First-principles data

Crystal  Space group  System  Theory  Remark  Result  measured
MgAl2O4 (magnesium aluminate)  I41/amd  Pt-on-Al substitution, site fraction 1/8  B3LYP  doubtful  calculated widest gap near the Fermi level 2.336 eV  -
Zn3InAlSe6 (zinc indium aluminum selenide)  R3  -  LDA  -  calculated widest gap near the Fermi level 1.138 eV; calculated gap between filled and empty levels 1.138 eV  -
YMoN3 (yttrium molybdenum nitride)  Ama2  -  GW (G₀W₀@r2SCAN)  -  calculated widest gap near the Fermi level 1.890 eV; calculated gap between filled and empty levels 1.890 eV  -
bowieite (rhodium(III) sulfide)  -  P-on-S substitution (site 1 of 2), site fraction 1/24  HSE06  -  calculated widest gap near the Fermi level 0.805 eV; calculated gap between filled and empty levels 0.000 eV  undoped Rh2S3 (orthorhombic, Pbcn): band gap 0.8 eV (thermal gap)
Ag4TiTe4 (silver titanium telluride)  I-42m  Hf-on-Ti substitution, site fraction 1/4  HSE06  -  calculated widest gap near the Fermi level 1.656 eV; calculated gap between filled and empty levels 1.656 eV  -
Sb2AsS2  C2/m  Sn-on-As substitution, site fraction 1/6  r2SCAN+D3(BJ)  -  calculated widest gap near the Fermi level 0.276 eV; calculated gap between filled and empty levels 0.000 eV  -
Cd4SSeTe2  Amm2  neutral Cd-on-Te antisite defect, supercell size: 32 atoms  DD-r2SCANH  -  calculated widest gap near the Fermi level 1.367 eV; calculated gap between filled and empty levels 1.367 eV  -
CaGa4O7 (calcium gallium oxide)  C2/c  -  HSE06  -  calculated widest gap near the Fermi level 4.483 eV; calculated gap between filled and empty levels 4.483 eV  -
CuAlCl4  Pna21  Te substituting for Cl (site 1 of 4), 1 in 16  PBEsol  -  calculated widest gap near the Fermi level 2.317 eV; calculated gap between filled and empty levels 0.225 eV  undoped CuAlCl4 (P-42c): optical gap 4.39 eV (powder, diffuse reflectance)
GaAl3As4 (gallium aluminum arsenide)  P3m1  neutral As monovacancy (site 4 of 8), supercell size: 64 atoms  r2SCAN  doubtful  calculated widest gap near the Fermi level 0.495 eV  undoped Ga0.25Al0.75As (alloy, F-43m): band gap 2.0 eV (300 K, indirect, Schottky barrier photoresponse)
Ba4SeTe3  Pmmm  Sb-on-Te substitution (site 2 of 2), site fraction 1/12  optB88-vdW  -  calculated widest gap near the Fermi level 1.199 eV; calculated gap between filled and empty levels 0.000 eV  -
BaMoO4 (barium molybdate)  I41/amd  -  RS-DDH  -  calculated widest gap near the Fermi level 7.014 eV; calculated gap between filled and empty levels 7.014 eV  BaMoO4 (scheelite, I41/a): optical gap 4.3 eV (powder, solid-state synthesis at 900 C, crystallite size 154 nm, UV-Vis absorption)
β-selenium dioxide  Pmc21  -  PBEsol0  -  calculated widest gap near the Fermi level 5.894 eV; calculated gap between filled and empty levels 5.894 eV  -
γ-lithium thiophosphate  -  neutral P-on-S antisite defect (site 1 of 3), supercell size: 32 atoms  WC  -  calculated widest gap near the Fermi level 1.694 eV; calculated gap between filled and empty levels 0.404 eV  -
MgZn3S2Te2  Pm  -  r2SCAN+D3(BJ)-ATM  -  calculated widest gap near the Fermi level 1.248 eV; calculated gap between filled and empty levels 1.248 eV  -
Ca6GeO8  Fm-3m  neutral O monovacancy (6-fold site), supercell size: 30 atoms  HSE06  -  calculated widest gap near the Fermi level 3.187 eV; calculated gap between filled and empty levels 0.929 eV  -
In7NP6  Imm2  -  PBEsol0  -  calculated widest gap near the Fermi level 1.008 eV; calculated gap between filled and empty levels 1.008 eV  -
Mg3Cd3Zn2Se8  P-4  neutral Se vacancy (next to 2 Cd, 1 Mg and 1 Zn), 32-atom cell  HSE06  -  calculated widest gap near the Fermi level 2.267 eV; calculated gap between filled and empty levels 2.267 eV  -
CuSnAsS4  Imma  neutral S monovacancy (2-fold site), supercell size: 28 atoms  M06-2X  -  calculated widest gap near the Fermi level 2.574 eV; calculated gap between filled and empty levels 2.574 eV  -
Ag2CdSiSe2Te2  Fmm2  -  HSE06  -  calculated widest gap near the Fermi level 0.896 eV; calculated gap between filled and empty levels 0.896 eV  -
MgCdZnO3 (magnesium cadmium zinc oxide)  P63mc  -  RS-DDH  -  calculated widest gap near the Fermi level 2.694 eV; calculated gap between filled and empty levels 2.694 eV  -
In3GaP3As  Amm2  -  HSE12s  -  calculated widest gap near the Fermi level 1.252 eV; calculated gap between filled and empty levels 1.252 eV  -
Al4B2As3Sb3  Cm  -  CAM-B3LYP  -  calculated widest gap near the Fermi level 3.620 eV; calculated gap between filled and empty levels 3.620 eV  -
KNa2AsS4  I-42m  neutral As-on-Na antisite defect, supercell size: 32 atoms  DD-PBE0  doubtful  calculated widest gap near the Fermi level 2.387 eV  -
Cs3Bi2Br9 (cesium bismuth bromide)  P-3m1  -  HSEsol  -  calculated widest gap near the Fermi level 3.158 eV; calculated gap between filled and empty levels 3.158 eV  optical gap 2.62 eV (powder, absorption edge)
Tl2MoO4 (thallium molybdate)  C2  -  HISS  -  calculated widest gap near the Fermi level 4.702 eV; calculated gap between filled and empty levels 4.702 eV  -
Li3MoO3F3  R3  neutral O vacancy, 40-atom cell  r2SCAN  -  calculated widest gap near the Fermi level 3.611 eV; calculated gap between filled and empty levels 0.772 eV  -
GeSi2  P2/m  neutral Ge monovacancy (site 1 of 2), supercell size: 48 atoms  r2SCAN  -  calculated widest gap near the Fermi level 0.211 eV; calculated gap between filled and empty levels 0.000 eV  -
Mg3Cd5Se8 (magnesium cadmium selenide)  Pm  -  PBEsol  -  calculated widest gap near the Fermi level 1.179 eV; calculated gap between filled and empty levels 1.179 eV  -
SnGe6Si  I-4  B-on-Ge substitution (site 3 of 3), site fraction 1/24  HSE06  -  calculated widest gap near the Fermi level 0.710 eV; calculated gap between filled and empty levels 0.000 eV  -
AlPS4 (aluminum thiophosphate)  C2/m  -  rVV10  -  calculated widest gap near the Fermi level 1.755 eV; calculated gap between filled and empty levels 1.755 eV  -
Na2ZrGe2O7  P-1  N substituting for O (site 4 of 7), 1 in 14  HSE06  -  calculated widest gap near the Fermi level 2.933 eV; calculated gap between filled and empty levels 2.933 eV; net spin moment of the cell 1 μB; largest spin moment on one atom 0.658 μB  -